* TaSe2, sheet: OFR2 workfunction 5.40 eV
* STe<sub>3</sub>Zn<sub>4</sub> (space group #160), neutral Zn-on-Te antisite (Zn<sub>Te</sub>) (site 3 of 3), supercell of 32 atoms: r²SCAN calculated E<sub>LUMO</sub> − E<sub>HOMO</sub> 0.000 eV
* Hf3TiAu4 (space group Fmm2): GGA-PBEsol spin polarization near the Fermi level 12.79 %, highest zone-center phonon frequency of the computed cell 208.9 cm^-1
* Ge<sub>2</sub>LaMgPd<sub>2</sub>, (10-10) thin film, thickness t ≈ 8 Å (ordered-cell indices), Ag substitution at the outermost Pd sites: HSE workfunction 4.37 eV
* barium indate(001) surface (space group #12), film thickness 5.9 Å: HSE calculated minimum direct band gap 2.646 eV; vs observed: Ba2In2O5 (Ima2): optical gap = 2.94 eV (at an unstated temperature, by diffuse reflectance spectroscopy, on a polycrystal)
* Au<sub>2</sub>Ge<sub>2</sub>La (space group #139), Pd-on-Au substitution (Pd<sub>Au</sub>), site fraction 1/10: r²SCAN electronic DOS in a window of about ±0.4 eV centered on the Fermi energy 0.295 states/eV per atom
* NiSi<sub>2</sub>Sr (space group #160), neutral H interstitial defect (H<sub>i</sub>), 32-atom supercell, elemental reference states: r²SCAN E<sub>form</sub> -0.30 eV
* Cu<sub>3</sub>Pd<sub>3</sub>Pt(10-11) surface (space group #148), film thickness 11.0 Å: HSE workfunction 4.95 eV
* Cs<sub>2</sub>F<sub>6</sub>IrK (space group #225): GGA-PBEsol (remark: without LO-TO splitting) highest optical phonon frequency at Γ 548 cm^-1
* SnSi3C (space group Imm2): r²SCAN+SOC heat of formation 0.37 eV/atom
* B<sub>6</sub>Rh<sub>8</sub>Sr<sub>3</sub> (space group #69): vdW-DF3-opt1 electronic DOS in a window of about ±0.4 eV centered on the Fermi energy 0.279 states/eV per atom
* CrRh<sub>7</sub> (space group #225), neutral vacant Cr site (Va<sub>Cr</sub>), supercell of 32 atoms: PBEsol+DMFT largest persistent d-electron local moment in the paramagnet 1.959 Bohr magnetons, largest unscreened (instantaneous) d-shell local moment 2.808 Bohr magnetons
* ZrGa2Al3 (space group C2/c), (001) surface, 7.8 Å film: HSE (remark: doubtful: it includes the strain energy of another functional's geometry) γ<sub>surf</sub> 0.79 J m-2
* Ba<sub>2</sub>NiO<sub>6</sub>Pt (space group #156): HSE calculated electronic band gap 2.42 eV
* ScRhGaAl4 (space group P4/mmm), neutral Ga interstitial, 28-atom cell, from the pure elements: r²SCAN (remark: doubtful: a label or description may not fit the structure that was computed) E<sub>form</sub> 1.99 eV
* cubic perovskite KTO, Zn-on-Ta substitution (Zn<sub>Ta</sub>), site fraction 1/8: r²SCAN energy of substitution 11.88 eV
* Sn<sub>2</sub>V(101) surface (space group #140), film thickness 10.3 Å: HSE12s electronic DOS in a window of about ±0.2 eV centered on the Fermi energy 0.431 states/eV per atom
* Nb<sub>2</sub>Pt<sub>6</sub>TaW<sub>3</sub> (space group #12): r²SCAN heat of formation -0.44 eV/atom
* As<sub>4</sub>Ga<sub>2</sub>In<sub>5</sub>P<sub>3</sub> (space group #8), neutral vacant In site (Va<sub>In</sub>) (site 2 of 5), supercell of 42 atoms: r²SCAN mean radial shift ⟨Δr⟩ of the defect's first neighbours (negative if inward) -0.324 Å, largest displacement of a host atom 0.381 Å
* CaPtAs (space group P-6m2), (11-20) surface, 6.3 Å film: HSE electronic DOS in a window of about ±0.2 eV centered on the Fermi energy 0.417 states/eV per atom
* Nb2Ru (space group Fmmm): GGA-PBEsol volume 16.2 A^3/atom
* L12 TaCo3 (space group Pm-3m), Ni substituting for Co, 1 in 24: GGA-PBEsol electronic DOS in a window of about ±0.4 eV centered on the Fermi energy 1.054 states/eV per atom
* Ni<sub>7</sub>Sn (space group #225): HISS largest local magnetic moment (spin contribution) 0.892 Bohr magnetons
* AgCu<sub>7</sub>(110) surface (space group #123), film thickness 5.5 Å: PET-OMat-S (machine-learned potential) γ<sub>surf</sub> 1.40 J m-2